Q: What does HSE06 give for VSrAsO6 (space group P312, No. 149) (in the BaVAsO6 lattice)?
A: The avg. NN distance rNN is 1.935 angstrom and the mean Sr-site bond distance (CN = 6) is 2.661 angstrom.

Q: What does AM05 give for ZnFeTa2 (space group P4/mmm, No. 123)?
A: The density of states N(E) averaged over approximately EF ± 0.2 eV is 0.807 states/eV per atom and the average Fermi velocity is 3.108 10⁵ m/s.

Task: estimate the HSE06 result for TaRuPt4 (space group F-43m) (remark: doubtful).
Answer: density of states N(E) averaged over approximately EF ± 0.2 eV 0.400 states/eV per atom

Q: What does HSE06 give for Pb5SrTe6 (space group C2/m, No. 12) (biaxial ε∥ = -1.5%, (001) plane) (remark: doubtful)?
A: The direction-averaged hole mass mh (harmonic mean) is 0.345 mₑ.

Q: What does rVV10 give for ordered Tl2S0.5Se0.5 (space group C2/m, No. 12) (biaxial ε∥ = -1.6%, (010) plane)?
A: The density of states N(E) averaged over approximately EF ± 0.2 eV is 0.064 states/eV per atom, the strain energy Es is 2.094 meV/atom and the average of the two in-plane principal stresses (tension taken as positive) is -0.671 GPa.

When MoSe2 (1H monolayer, P63/mmc) is measured, the electron mass is 0.8 m_e (monolayer, temperature dependence of Shubnikov-de Haas oscillation amplitude).
Q: What does LAK give for 3R-MoSe2 (space group R3m)?
A: The me* is 0.58 mₑ.

Q: What does HSE03 give for CdHgZn3Se5 (space group Imm2) (+1% biaxial strain in the (001) plane)?
A: The computed minimum direct band gap is 1.284 eV.

Task: estimate the r²SCAN+D3(BJ) result for MgSn3O4 (space group P4mm) (at 1 GPa).
Answer: direction-averaged hole mass mh (harmonic mean) 0.958 mₑ

Q: What does r²SCANh give for Zn3Hg2S4Se (space group I-4m2)?
A: The computed Eg is 1.24 eV.

Task: estimate the GFN1-xTB (tight binding) result for Bi4STe5 (space group Cm) (+0.75% shear strain between [010] and [001]).
Answer: strain energy Es 0.143 meV/atom and shear stress component 0.217 GPa

Q: What does PBEsol give for Mg2CdPbSeTe3 (space group Pm)?
A: The direction-averaged hole mass mh (harmonic mean) is 0.773 mₑ.

Task: estimate the LDA result for Mn3CrRe2 (space group R-3m, No. 166).
Answer: density of states N(E) averaged over approximately EF ± 0.2 eV 0.740 states/eV per atom

Q: What does PBEsol give for Zn3PbTe4 (space group R3m, No. 160)?
A: The average volume per atom is 31.6 Å3/atom.

Q: What does SevenNet-0 (machine-learned potential) give for ordered Cd0.4Zn0.6Se (space group I-4m2, No. 119) (biaxial ε∥ = +2.4%, (001) plane)?
A: The strain energy Es is 4.571 meV/atom and the average of the two in-plane principal stresses (tension taken as positive) is 1.180 GPa.

Experiment gives unstrained MnO (Fm-3m) an ordered moment of 5 μB (for Mn, neutron diffraction).
Task: estimate the LDA result for manganous oxide (space group P63mc, No. 186) (in the CdO lattice).
Answer: maximum atom-resolved spin moment 4.120 Bohr magnetons

In experiments on unstrained SrO (Fm-3m), the electron mass is 0.77 m_e (polaron, Hall mobility).
Q: What does PBEsol give for rock-salt SrO (space group Fm-3m) (+3% biaxial strain in the (110) plane, other dimensions held) (remark: doubtful)?
A: The me* is 0.52 mₑ.

Q: What does GAM give for TaInAgLiTe4 (space group P222, No. 16) (remark: doubtful: it includes the strain energy of another functional's geometry)?
A: The enthalpy of formation is 0.00 eV/atom.

Q: What does PET-OMat-S (machine-learned potential) give for Ni3PdPtCo5 (space group Amm2, No. 38)?
A: The enthalpy of formation is 0.00 eV/atom.

Task: estimate the HSE06 result for Mg2CdZnTe4 (space group Pm).
Answer: enthalpy of formation -0.81 eV/atom

Q: What does HSE06 give for MnTiO4 (space group P21/c, No. 14)?
A: The computed Eg is 2.09 eV.

Q: What does r²SCAN+SOC give for PdAg2Sn4 (space group C2/m)?
A: The density of states N(E) averaged over approximately EF ± 0.2 eV is 0.344 states/eV per atom.

Q: What does PBEsol+SOC give for Sn3V2Se10 (space group P-3m1, No. 164)?
A: The total magnetic moment per atom is 0.15 Bohr magnetons per atom.

Q: What does HSE06 give for SrCs2Te2O8 (space group R-3m, No. 166)?
A: The theoretical density is 4.716 g/cc, the avg. NN distance rNN is 2.024 angstrom and the unit-cell parameter a is 6.216 angstrom.

Task: estimate the HSE06 result for Rh5TlAl4 (space group P4/mmm) (remark: doubtful: it includes the strain energy of another functional's geometry).
Answer: enthalpy of formation -1.11 eV/atom